Crystal	Symmetry	System	experiment	Method	Remark	Result
NaAg2Cl3	I4/mmm	(100) surface, 9.7 Å film	-	PBEsol	-	ionization potential (IP) 5.2 eV
MgBi2O6	P42/mnm	Ga substituting for Mg, 1 in 4	-	rVV10	doubtful: it includes the strain energy of another functional's geometry	substitutional energy 1.1 eV
(110) BaPtIn2 surface	Cmcm	8.4-Å-thick slab	-	HSE06	-	calculated energy band gap 0.0 eV
Zr4NbZn5	P4/mmm	neutral Zn vacancy (site 2 of 3), 40-atom cell, from the pure elements	-	vdW-DF2	doubtful: it includes the strain energy of another functional's geometry	formation enthalpy 0.6 eV
ScAl2Si2	P-3m1	-	-	r2SCAN	-	formation energy -0.3 eV/atom
Fe9O10	P-1	neutral point defect Fe_i, 38-atom simulation cell, Fe-rich chemical potentials	-	r²SCAN+rVV10	not the ground state; doubtful: it includes the strain energy of another functional's geometry	formation enthalpy 1.2 eV
La2Ir3AgGa4	P-4m2	neutral point defect Ir_i, 30-atom simulation cell	-	SCAN+rVV10	-	electronic DOS in a window of about ±0.4 eV centered on the Fermi energy 0.543 states/eV per atom
Ti2GaN	-	(11-20) thin film, about 9 Å thick, orientation given in the ordered crystal's axes, with zirconium in place of the outermost titanium	-	HSEsol	-	maximum local spin moment 0.108 Bohr magnetons
Pd9Ag2Sn	P4/mmm	point defect Cd_Sn, 1 of 4 replaced	-	PBEsol	-	electronic DOS in a window of about ±0.4 eV centered on the Fermi energy 0.866 states/eV per atom
(100) Zr4N5 surface	I4/m	7.2-Å-thick slab	-	r2SCAN	-	electronic DOS in a window of about ±0.2 eV centered on the Fermi energy 0.175 states/eV per atom
(110) Fe2CuAl3 surface	P4/mmm	6.1-Å-thick slab	-	PBEsol	-	electronic DOS in a window of about ±0.2 eV centered on the Fermi energy 0.883 states/eV per atom; spin polarization ratio near the Fermi energy -48.59 %; maximum local spin moment 1.663 Bohr magnetons
Sc8PdCu2	C2/m	-	-	r2SCAN	-	volume 21 A^3/atom
HfSnO4	Pmmm	neutral point defect V_O (next to 1 Hf and 2 Sn), 24-atom supercell, referenced to the pure elements	-	r2SCAN	doubtful: it includes the strain energy of another functional's geometry	formation enthalpy 4.9 eV
Cu2GeTe3	Imm2	-	-	r2SCAN	-	volume 27 A^3/atom
Ca2Pd3Bi	R-3m	neutral point defect Pd_Bi, 24-atom simulation cell	-	PBEsol	-	electronic DOS in a window of about ±0.4 eV centered on the Fermi energy 0.434 states/eV per atom
(10-10) HfCoAl surface	P-62m	5.9-Å-thick slab	-	SCAN+rVV10	doubtful: it includes the strain energy of another functional's geometry	γ_surf 2.6 J m-2
face-centered cubic Ir	-	Er substituting for Ir, 1 in 27	-	HSEsol	doubtful	total magnetization of the cell 2.201 Bohr magnetons
BaMo2O6	C2/m	-	-	PBEsol+DMFT	-	largest persistent d-electron local moment in the paramagnet 0.000 Bohr magnetons; highest instantaneous on-site magnetic moment of the d electrons 1.539 Bohr magnetons
ZrHfTa3Co	I4/mmm	-	-	HSE06	doubtful: it includes the strain energy of another functional's geometry	formation energy 0.2 eV/atom
BaNiPtP3	P21/c	-	-	PET-OMat-S (machine-learned potential)	-	G_VRH 34.62 GPa; Hill-averaged Young's modulus 90.68 GPa; max. Γ phonon freq. (computed cell) 459.0 cm-1; alloy formation enthalpy from the P21/c parent compounds BaPt2P3 and BaNi2P3 26.76 meV per atom; isotropic Poisson ratio (VRH) 0.310; polycrystalline longitudinal elastic wave velocity v_l 4.519 km/s
AuInTe2	P21	point defect Se_Te (4-fold site), 1 of 16 replaced	-	r2SCAN	-	calculated widest DOS gap near the Fermi level E_F 0.489 eV; calculated E_gap (HOMO-LUMO) 0.489 eV
(11-20) ScSH surface	P-6m2	3.5-Å-thick slab	-	LDA	-	electron affinity 6.1 eV
TaW7	R-3m	neutral point defect V_W (site 3 of 3), 32-atom simulation cell, W-rich chemical potentials	-	TM	doubtful: it includes the strain energy of another functional's geometry	formation enthalpy 4.7 eV
η-Ta2N3	-	-	-	HISS	-	electronic DOS in a window of about ±0.4 eV centered on the Fermi energy 0.178 states/eV per atom
(110) ZrVAg surface	P4/nmm	8.6-Å-thick slab	-	HSE06	-	electronic DOS in a window of about ±0.2 eV centered on the Fermi energy 0.787 states/eV per atom
Heusler NbNi2Ga	Fm-3m	(110) surface, 8.4 Å film	bulk NbNi2Ga (Fm-3m): band gap = 0 eV (a metal, no gap)	vdW-DF-cx	-	calculated energy band gap 0.0 eV
MnCu4In	P63mc	neutral Cu-on-Mn antisite, 36-atom cell, from the pure elements	-	PBEsol	-	formation enthalpy -0.1 eV
Ca4BiTe2Br	I4/mmm	-	-	r2SCAN	-	calculated lowest direct bandgap 1.446 eV
(100) Pd7Au5 surface	C2/m	12.8-Å-thick slab	-	EAM (force field)	-	γ_surf 1.3 J m-2
(11-20) VB3 surface	R-3m	4.4-Å-thick slab	-	r²SCAN+D3(BJ)	-	electron work function 4.8 eV
Dy2CuGa	P4/mmm	-	-	r2SCAN	not the ground state	electronic DOS in a window of about ±0.2 eV centered on the Fermi energy 2.601 states/eV per atom; mean Fermi speed 0.968 10⁵ m/s; spin polarization ratio near the Fermi energy -76.04 %; maximum local spin moment 4.843 Bohr magnetons
(100) ScHfTaO6 surface	P42nm	9.6-Å-thick slab	-	r²SCAN+D3(BJ)-ATM	-	electron affinity 3.9 eV